Calculations on KAuO2 [Cmcm] (+1.5% biaxial strain in the (001) plane) with PBEsol yield a volume of 19.7 Å³/atom. When unstrained KAuO2 (Pmmm) is measured, the volume is 15.75 Å³/atom (diffraction).

With TM, we obtain for Ni₂SrAs₂ [P3̄m1] a volume of 18.8 Å³/atom.

Calculations on RbCsGeBr₄ [I4mm] with r2SCAN+D3(BJ)-ATM yield a volume of 37.3 Å³/atom.

With GW (G0W0 from r2SCAN), we obtain for TaHfScO₆ [P4₂nm] (+1.5% axial strain in the [100] direction) a calculated band gap of 5.17 eV.